{"compound": "zinc-blende AlAs", "space_group": "F-43m", "system": "at 4 GPa", "method": "HSE06@PBE", "computed band gap [eV]": 2.0, "experiment": "AlAs (zinc blende, F-43m) at ambient pressure: band gap 2.2 eV (300 K)"}
{"compound": "W3Re", "space_group": "P42/mmc", "method": "DFT (PBE)", "computed band gap [eV]": 0.0, "experiment": "W3Re (A15, Pm-3n): band gap 0 eV (a metal, no gap)"}
{"compound": "tetragonal B₃N₂P", "space_group": "#119", "system": "-2% biaxial strain in the (100) plane", "method": "DFT (PBEsol)", "computed band gap [eV]": 0.9}
{"compound": "wurtzite ZnS", "space_group": "P63mc", "system": "-1% biaxial strain in the (11-20) plane", "method": "HSE06@PBE", "computed band gap [eV]": 3.5, "experiment": "unstrained ZnS (2H, P63mc): band gap 3.91 eV (2 K, gap at Gamma)"}
{"compound": "orthorhombic AlAsInP", "space_group": "#25", "system": "-1.5% biaxial strain in the (001) plane, other dimensions held", "method": "r²SCAN+D4", "computed band gap [eV]": 1.4}
{"compound": "LiCoSe2", "space_group": "R-3m", "method": "DFT (PBE)", "computed band gap [eV]": 0.5}
{"compound": "orthorhombic AlCu", "space_group": "#59", "method": "WC", "computed band gap [eV]": 0.0, "experiment": "AlCu (body-centered orthorhombic): band gap 0 eV (metallic, no gap)"}
{"compound": "beta-cristobalite O₂Si", "space_group": "#122", "system": "+1% biaxial strain in the (001) plane", "method": "HSE06@PBE", "computed band gap [eV]": 7.6, "experiment": "unstrained O2Si (quartz, P3121): band gap 9.0 eV (approximate)"}
{"compound": "rock-salt BaTe", "system": "+1.5% uniaxial strain along [110], other dimensions held", "method": "HSEsol", "computed band gap [eV]": 2.2}
{"compound": "A-La₂O₃", "system": "at 8 GPa", "method": "DFT (PBEsol)", "computed band gap [eV]": 3.8, "experiment": "La2O3 (P-3m1) at ambient pressure: band gap 5.5 eV (optical edge)"}
{"compound": "ScInN2", "space_group": "P-4m2", "system": "+1.2% uniaxial strain along [001]", "method": "GW (G₀W₀@PBEsol)", "computed band gap [eV]": 2.1}
{"compound": "beta-Li3N", "space_group": "P63/mmc", "method": "B3LYP", "computed band gap [eV]": 3.0, "experiment": "Li3N (P6/mmm): band gap 2.2 eV (300 K)"}
{"compound": "w-BN", "space_group": "P63mc", "method": "HSE06@PBE", "computed band gap [eV]": 6.6, "experiment": "BN (hexagonal (h-BN), P63/mmc): band gap 5.8 eV (reflection)"}
{"compound": "trigonal AlBNP", "space_group": "#156", "system": "+0.5% uniaxial strain along [11-20]", "method": "DFT (PBEsol)", "computed band gap [eV]": 1.1}
{"compound": "layered CoLiO₂", "space_group": "#166", "system": "+0.75% biaxial strain in the (0001) plane", "method": "mBJ", "computed band gap [eV]": 3.8}
{"compound": "orthorhombic O₈Sn₃W", "space_group": "#71", "method": "DFT (PBE)", "computed band gap [eV]": 0.0}
{"compound": "rhombohedral Al₂GaN₄Sc", "space_group": "#166", "method": "DFT (PBEsol)", "computed band gap [eV]": 1.2}
{"compound": "antifluorite Li₂O", "system": "+2.25% shear strain between [001] and [110]", "method": "hybrid DFT (HSE06)", "computed band gap [eV]": 6.6, "experiment": "unstrained Li2O (Fm-3m): band gap 8.0 eV (single crystal)"}
{"compound": "zinc-blende AsGa", "method": "DFT (PBE)", "remark": "doubtful: the gap is so narrow that the bands may be crossed or inverted", "computed band gap [eV]": 0.1, "experiment": "band gap 1.35 eV (ZnS type, 298 K)"}
{"compound": "zinc-blende InP", "space_group": "#216", "system": "-1% uniaxial strain along [111]", "method": "PBE+D3(BJ)", "computed band gap [eV]": 0.6, "experiment": "unstrained InP (zincblende, F-43m): band gap 1.34 eV (300 K)"}
{"compound": "trigonal Bi₂O₆Sr", "space_group": "#162", "system": "on the lattice of SrSb2O6", "method": "DFT (PBEsol)", "computed band gap [eV]": 2.0, "experiment": "unstrained Bi2O6Sr (P-31m): optical gap 1.93 eV (diffuse reflectance)"}
{"compound": "PbFI", "space_group": "P4/nmm", "method": "hybrid DFT (HSE06)", "computed band gap [eV]": 2.8}
{"compound": "monoclinic Ga₂S₃", "space_group": "#12", "method": "HSE06@PBE", "computed band gap [eV]": 1.5, "experiment": "Ga2S3 (Cc): band gap 3.4 eV"}
{"compound": "NaNGeO", "space_group": "R3m", "method": "DFT (PBEsol)", "computed band gap [eV]": 0.4}